We ran HSE06+D3(BJ) on orthorhombic tantalum niobium tin sulfide Ta2NbSnS8 [Pmm2] and found that its atomic volume is 19.2 Å³ per atom.

When α-oxygen (O) is calculated with HSE06+D3, the calculated bandgap is 4.30 eV.

When rocksalt tin arsenide [Fm-3m] (under an applied pressure of 3 GPa) is calculated with PBEsol, the atomic volume is 22.5 Å³ per atom.

When trigonal HgCd3SeTe3 [P3m1] is calculated with PET-OMAD-S+D3(BJ) (machine-learned potential) (remark: without LO-TO splitting), the highest-frequency Γ mode without LO–TO splitting is 189 1/cm.

When Sc2AgAl [P4/mmm] is calculated with PBEsol, the frequency of the lowest Γ-point optical mode (negative values denote imaginary frequencies) is 118.0 1/cm.

When orthorhombic Mg5ZrPd3Zn3 intermetallic [Imm2] is calculated with PET-OMat-S (machine-learned potential), the atomic volume is 17.3 Å³ per atom.

We ran PET-OMat-S (machine-learned potential) on In4Al2NSbAs4 [Pm] and found that its GH is 26.79 GPa, its Young's modulus (Voigt–Reuss–Hill average) is 69.11 GPa, its maximum phonon frequency at Γ (simulation cell) is 460.6 1/cm, its ΔE_mix vs. Pm In4Al2NSb5 and Pm In4Al2NAs5 is 18.00 meV atom⁻¹, its Poisson's ratio from the Hill-averaged bulk and shear moduli is 0.290 and its empirically estimated Vickers hardness is 4.045 GPa.

When cubic CrAl4 intermetallic [Im-3m] is calculated with r2SCAN, the maximum phonon frequency at Γ (simulation cell) is 419.5 1/cm.

We ran PET-MAD-S 1.6 (machine-learned potential) on tetragonal barium indium oxide Ba3In2O6 [I4/mmm] (+4.5% shear, axes [110] and [001]) and found that its frequency of the lowest Γ-point optical mode (negative values denote imaginary frequencies) is 62.45 1/cm.

When triclinic Cd2Zn4TeSSe4 [P1] is calculated with r2SCAN, the electron band mass is 0.12 m_0.

We ran PET-OMat-S (machine-learned potential) on Zn3SiGe2P6 [C2] and found that its atomic volume is 20.1 Å³ per atom.

When monoclinic Y2Fe2CSi2 [C2/m] (under an applied pressure of 3 GPa) is calculated with PBEsol, the frequency of the lowest Γ-point optical mode (negative values denote imaginary frequencies) is 152.9 1/cm.

We ran PBEsol on tetragonal PdZnIn4 intermetallic [P4/mmm] and found that its bulk resistivity at room temperature is 8.0 uOhm cm.

We ran M06-SX on Co3InN [Pm-3m] and found that its calculated bandgap is 0.00 eV.

When orthorhombic CaMnRhAsP [Imm2] is calculated with PBEsol+DMFT, the largest lasting magnetic moment of any d shell in the paramagnetic regime is 0.647 μ_B, the largest equal-time local magnetic moment of any d shell is 2.080 μ_B and the quasiparticle mass renormalization is 1.509.

When AlGa3CO4 [Cc] is calculated with r²SCAN+D4, the direction-averaged optical dielectric constant is 3.604 and the orientationally averaged refractive index in the long-wavelength limit is 1.898.

We ran PBEsol+U on rhombohedral NiO (nickel oxide) [R-3m] (under uniaxial strain of -3% in the [1-100] direction) and found that its magnetic moment is 0.00 μ_B/atom.

In experiments on Cs3AsO4 (Pnma), the volume is 23.30 Å³/atom (diffraction). When hexagonal Cs3AsO4 (cesium arsenate) [P63] is calculated with HSE06, the atomic volume is 30.2 Å³ per atom.

When rhombohedral Sr2NCl (strontium nitride chloride) [R-3m] is calculated with DD-RSH-CAM, the calculated direct band gap is 3.752 eV.

When monoclinic zirconium nickel germanide Zr2NiGe [P21/m] is calculated with HSE06, the frequency of the lowest Γ-point optical mode (negative values denote imaginary frequencies) is 94.12 1/cm.

When monoclinic KRbAuBr3Cl [Pm] is calculated with r2SCAN, the calculated bandgap is 0.00 eV.

When trigonal calcium magnesium arsenide CaMg2As2 [P-3m1] is calculated with HSE06, the calculated direct band gap is 2.433 eV.

Experimentally, BiBr3 (C2/m) has a volume of 36.37 Å³/atom (diffraction). We ran rVV10 on BiBr3 [C2/m] and found that its atomic volume is 35.6 Å³ per atom.

When monoclinic calcium tantalum oxide Ca3Ta2O8 [C2/m] (fixed Ca3V2O8 cell) is calculated with r²SCAN+D3(BJ)-ATM (remark: without LO-TO splitting), the highest-frequency Γ mode without LO–TO splitting is 992 1/cm.